{"formula": "lanthanum scandium tantalum oxide LaScTa2O8", "sg": "I-4", "xc": "MACE-MPA-0 (machine-learned potential)", "average volume per atom [Å^3/atom]": 12.9}
{"formula": "titanium tungsten silicide TiWSi4", "sg": "F222", "case": "(001) plane strained biaxially by -1.6%", "xc": "GGA-PBEsol", "average volume per atom [Å^3/atom]": 13.3}
{"formula": "LiInO2", "sg": "I41/amd", "case": "-3% biaxial strain in the (001) plane", "xc": "PBEsol+D3(BJ)", "average volume per atom [Å^3/atom]": 10.5}
{"formula": "In2AlTe2S2", "sg": "P3m1", "case": "at 3 GPa", "xc": "PBE+D3(BJ)", "average volume per atom [Å^3/atom]": 25.8}
{"formula": "SiGe", "sg": "Pmma", "case": "(100) plane strained biaxially by -1%", "xc": "LDA", "average volume per atom [Å^3/atom]": 20.3}
{"formula": "In2NAs", "sg": "P3m1", "case": "(10-10) plane strained biaxially by -0.5%", "xc": "GGA-PBEsol", "average volume per atom [Å^3/atom]": 21.2}
{"formula": "2H-WSe2", "case": "under an applied pressure of 6 GPa", "xc": "LDA", "average volume per atom [Å^3/atom]": 18.2, "experiment": "WSe2 (P63/mmc) at ambient pressure: volume = 20.26 Å³/atom (diffraction)"}
{"formula": "B6N5P", "sg": "Cm", "case": "(001) plane strained biaxially by +1.6%", "xc": "rev-vdW-DF2", "average volume per atom [Å^3/atom]": 10.8}
{"formula": "lithium tungsten oxide Li6WO6", "sg": "R-3", "xc": "r²SCAN", "average volume per atom [Å^3/atom]": 9.8}
{"formula": "Pd", "xc": "GGA-PBE", "average volume per atom [Å^3/atom]": 15.3, "experiment": "volume = 14.71 Å³/atom (diffraction)"}
{"formula": "Ba3Ti2O7", "sg": "Fmm2", "xc": "MACE-MPA-0+D3(BJ) (machine-learned potential)", "average volume per atom [Å^3/atom]": 14.5}
{"formula": "thallium manganese fluoride TlMnF3", "sg": "Pm-3m", "xc": "GGA-PBE", "average volume per atom [Å^3/atom]": 15.9}
{"formula": "zirconium tungsten oxide ZrWO5", "sg": "Pm", "case": "(100) plane strained biaxially by -3%", "xc": "PET-MAD-S 1.6 (machine-learned potential)", "average volume per atom [Å^3/atom]": 13.0}
{"formula": "barium calcium magnesium arsenide BaCaMg4As4", "sg": "P2/m", "xc": "PET-OMAD-S (machine-learned potential)", "average volume per atom [Å^3/atom]": 24.8}
{"formula": "MgCuO2", "sg": "P4mm", "xc": "rev-vdW-DF2", "average volume per atom [Å^3/atom]": 13.1}
{"formula": "half-Heusler LiMgP", "sg": "F-43m", "case": "uniaxial [110] strain of +0.5%", "xc": "LDA", "average volume per atom [Å^3/atom]": 17.3}
{"formula": "HfZrNiP", "sg": "Pm", "xc": "MACE-MPA-0 (machine-learned potential)", "average volume per atom [Å^3/atom]": 16.4}
{"formula": "SnGe", "sg": "I-4m2", "case": "+0.8% biaxial strain in the (001) plane", "xc": "PET-MAD-S 1.6 (machine-learned potential)", "average volume per atom [Å^3/atom]": 29.3}
{"formula": "hexagonal-diamond Ge", "sg": "P63/mmc", "case": "-1% uniaxial strain along [11-20]", "xc": "Tersoff (force field)", "average volume per atom [Å^3/atom]": 22.5, "experiment": "unstrained Ge (Fd-3m): volume = 22.64 Å³/atom (298 K, diffraction)"}
{"formula": "NaCl-type SnSb", "xc": "GGA-PBEsol", "average volume per atom [Å^3/atom]": 28.3, "experiment": "volume = 28.79 Å³/atom (diffraction)"}
{"formula": "tetragonal perovskite BaTiO3", "case": "under an applied pressure of 8 GPa", "xc": "PBEsol+U", "remark": "doubtful", "average volume per atom [Å^3/atom]": 12.3, "experiment": "BaTiO3 (P4mm) at ambient pressure: volume = 12.86 Å³/atom (diffraction)"}
{"formula": "Pb3S2Se", "sg": "P-3m1", "xc": "GGA-PBEsol", "average volume per atom [Å^3/atom]": 26.6}
{"formula": "SnSiSe4", "sg": "I-4", "xc": "r²SCAN", "average volume per atom [Å^3/atom]": 29.5}
{"formula": "lithium carbide LiC", "sg": "Immm", "case": "(001) plane strained biaxially by -1.2%", "xc": "GGA-PBEsol", "average volume per atom [Å^3/atom]": 11.2, "experiment": "unstrained LiC (Immm): volume = 11.99 Å³/atom (diffraction)"}